O6 Sb1 Sc1 Sr2 (space group C2/m, No. 12); r2SCAN meta-GGA; average volume per atom: 13.0 A^3/atom
Ba1 Sr1 (space group P63/mmc, No. 194); r2SCAN meta-GGA; average volume per atom: 62.1 A^3/atom
O4 Sr1 Yb2 (space group Pnma, No. 62); r2SCAN meta-GGA; average volume per atom: 14.0 A^3/atom [expt.: volume 13.99 Å³/atom (diffraction)]
Cr1 O8 P2 Sb1 (space group P21/m, No. 11); r²SCAN+U; average volume per atom: 12.6 A^3/atom